Calculated properties

Q: What does PBEsol give for MgMn₂F₆ (R3̄, rhombohedral)?
A: The lowest optical phonon frequency at Γ (imaginary shown as negative) is 116.2 cm-1.

Q: What does r²SCAN give for a neutral Sc vacancy (next to 5 Bi and 1 Te) in Sc5Bi4Te (I4/m) (30-atom cell, from the pure elements)?
A: The defect formation energy is 1.96 eV.

Task: estimate the r²SCAN result for the (10-10) surface of Sc3Pt2Ag3 (P-62m) (6.3 Å film).
Answer: average nearest-neighbor distance 2.694 angstrom, geometric slab thickness excluding atomic radii 4.688 angstrom and minimum distance between any two atoms 2.623 angstrom

Q: What does r²SCAN give for a neutral copper-on-niobium antisite in Nb₂Co₃Cu (R3̄m, rhombohedral) (24-atom supercell)?
A: The density of states within about 0.4 eV of the Fermi energy is 0.861 states/eV per atom, the near-E_F spin polarization is 0.32 %, the total spin moment per cell is 21.71 μB and the highest spin magnetic moment among all atomic sites is 1.762 μB.

Q: What does PBEsol give for the (101̄0) facet of Zn₃SeTe₂ (P6₃mc, hexagonal) (3.6 Å thick film)?
A: The electron affinity is 3.44 eV.

Task: estimate the DD-RSH-CAM+SOC result for magnesium replacing zinc in ZnMoO₄ (P2/c, monoclinic) (substituted fraction x = 1/8).
Answer: calculated largest energy gap near the Fermi level 4.513 eV and calculated HOMO-LUMO gap 4.513 eV
Measurements on undoped ZnMoO4 (P2/c) find a band gap of 3.17 eV (powder, diffuse reflectance).

Q: What does PBEsol give for a neutral Sb vacancy (site 2 of 2) in InAl4As3Sb2 (Cm) (30-atom cell, from the pure elements) (remark: doubtful)?
A: The defect formation energy is 2.70 eV.

Q: What does BEEF-vdW give for the (1 1 0) facet of TaWN₂ (Cmc2₁, orthorhombic) (4.1 Å thick film) (remark: doubtful: it includes the strain energy of another functional's geometry)?
A: The surface energy per unit area is 2.40 J/m2.